Calculated properties

In experiments on unstrained Y2O3 (Ia-3), the band gap is 5.7 eV.
Q: What does AM05 give for Y2O3 (P-3m1) (on the lattice of La2O3)?
A: The calculated VBM–CBM gap is 3.3 eV.

Q: What does DFT (LDA) give for CuIn2O4 (Fd-3m)?
A: The D(E) averaged from about 0.4 eV below to about 0.4 eV above EF is 0.457 states/eV per atom, the DOS spin polarization near EF is -91.36 % and the max. atomic spin moment ms is 0.592 Bohr magnetons.

Q: What does r²SCAN+rVV10 give for SnTaTe4 (P2/m)?
A: The atomic volume is 31 Å3/atom.

Q: What does DFT-r2SCAN give for theta-Ga2Cu (+3% biaxial strain in the (001) plane) (remark: without LO-TO splitting)?
A: The highest optical phonon frequency at Γ is 237 cm⁻¹.

Task: estimate the PBE+D3(BJ) result for VSnS2Se2 (P-3m1).
Answer: mass density 5.163 g/cm^3, average nearest-neighbor distance 2.536 Å, a-axis lattice constant 3.535 Å, c lattice constant 11.64 Å and average distance from the V site to its 6 nearest neighbors 2.522 Å

Task: estimate the MACE-MPA-0 (machine-learned potential) result for NbHf2O6 (P-3m1) (-1.5% biaxial strain in the (0001) plane).
Answer: atomic volume 11 Å3/atom

Q: What does DFT-PBEsol give for tetragonal lanthanum dicarbide (+1.6% uniaxial strain along [001], other dimensions held)?
A: The average nearest-neighbor distance is 1.755 Å, the d_min(C–first shell) is 1.298 Å and the longest C bond length in the first coordination shell is 1.298 Å.

Q: What does vdW-DF2 give for YSc2Ga3N6 (C2)?
A: The calculated smallest direct gap is 1.723 eV.

Task: estimate the DFT-PBEsol result for barium hexafluoroplatinate (R-3) (remark: doubtful).
Answer: hole effective mass (harmonic mean over directions) 4.268 m₀

Q: What does RPBE give for MoTaSeTe3 (P-3m1) (remark: doubtful)?
A: The D(E) averaged from about 0.4 eV below to about 0.4 eV above EF is 0.445 states/eV per atom.

Q: What does DFT-PBE give for kesterite CZTS (+1% uniaxial strain along [001])?
A: The strain energy is 0.319 meV atom⁻¹ and the axial stress under uniaxial loading (tensile positive) is 0.501 GPa.

Task: estimate the DFT-PBEsol result for AlGaNAs (P3m1) (on the lattice of GaAlNP).
Answer: D(E) averaged from about 0.2 eV below to about 0.2 eV above EF 0.101 states/eV per atom

In the lab, unstrained SiO2 (P42/mnm) shows an optical gap of 8.75 eV (single crystal, 290 K, optical absorption threshold).
Task: estimate the DFT-HSE06 result for silica (Fd-3m) (-2% biaxial strain in the (110) plane).
Answer: calculated smallest direct gap 7.077 eV

Task: estimate the DFT-PBE result for Ga3InN4 (Amm2) (-1% biaxial strain in the (010) plane).
Answer: hole effective mass (harmonic mean over directions) 0.249 m₀, strain energy 2.678 meV atom⁻¹ and direction-averaged in-plane stress σip (positive for tension) -3.247 GPa

Q: What does DFT (LDA) give for Al3In3Au2Co2 (Pm) (-2.4% biaxial strain in the (001) plane) (remark: doubtful)?
A: The D(E) averaged from about 0.2 eV below to about 0.2 eV above EF is 0.349 states/eV per atom.

Q: What does PET-OMat-S (machine-learned potential) give for Cr3P (I-42m) (remark: without LO-TO splitting)?
A: The highest optical phonon frequency at Γ is 482 cm⁻¹.

Q: What does PBE+D3(BJ) give for tsumoite (bismuth monotelluride) (+4.5% shear strain between [0001] and [1-100])?
A: The strain energy is 8.892 meV atom⁻¹ and the shear stress is 1.922 GPa.

Q: What does DFT-PBE give for AgAu4Fe5 (Imma)?
A: The a-axis lattice constant is 3.928 Å, the cell parameter along the b axis is 3.944 Å and the c lattice constant is 39.05 Å.

Task: estimate the DFT-HSE06 result for PbGe3O8 (Cmmm).
Answer: calculated VBM–CBM gap 2.1 eV

Task: estimate the DFT-PBE result for Hf4CN3 (C2/m) (-1.5% biaxial strain in the (001) plane).
Answer: a-axis lattice constant 10.54 Å, cell parameter along the b axis 3.180 Å, c lattice constant 5.645 Å, mass density 13.69 g/cm^3, average nearest-neighbor distance 2.247 Å and d_min(C–first shell) 2.246 Å

Q: What does DFT (LDA) give for GaIn3Se3S (P3m1) (+1.6% biaxial strain in the (0001) plane)?
A: The atomic volume is 27 Å3/atom.

Q: What does DFT-PBEsol give for Si3As4 (P31c) (-3.6% biaxial strain in the (0001) plane) (remark: without LO-TO splitting)?
A: The highest optical phonon frequency at Γ is 427 cm⁻¹.

Task: estimate the DFT-PBE result for MgZnSn2O6 (R3).
Answer: effective mass of electrons 0.23 m₀

Task: estimate the DFT-PBE result for MoZrK2O6 (P4/mmm) (at 4 GPa).
Answer: atomic volume 13 Å3/atom

Task: estimate the Stillinger-Weber (force field) result for Zn3Cd5SSe7 (R3m).
Answer: B0 59 GPa

Q: What does AM05 give for Ti3B2Si (P6_3/mmc) (remark: doubtful: it includes the strain energy of another functional's geometry)?
A: The enthalpy of formation is -0.5 eV per atom.

Q: What does DFT-PBEsol give for a sheet of AgGaSSe?
A: The average nearest-neighbor distance is 2.415 Å, the thickness d from the bottommost to the topmost atom is 4.020 Å, the a-axis lattice constant is 3.940 Å and the average distance from the Ag site to its 4 nearest neighbors is 2.361 Å.

Task: estimate the MACE-MPA-0+D3(BJ) (machine-learned potential) result for ZrHfSr2O6 (I4/m).
Answer: softest optical mode frequency at q = 0 (negative if unstable) -84.38 cm⁻¹

Q: What does DFT-PBE give for a sheet of WZrTiS6?
A: The D(E) averaged from about 0.2 eV below to about 0.2 eV above EF is 0.592 states/eV per atom.

Q: What does DFT-r2SCAN give for Sn2GeTe3 (P-3m1) (+2% uniaxial strain along [0001], other dimensions held)?
A: The axial stress under uniaxial loading (tensile positive) is 1.386 GPa.

Q: What does DFT-PBE give for In16Co7Dy2 (Cmmm)?
A: The enthalpy of formation is -0.1 eV per atom.

Task: estimate the PET-MAD-S 1.6 (machine-learned potential) result for AlGaBP3 (P3m1).
Answer: atomic volume 17 Å3/atom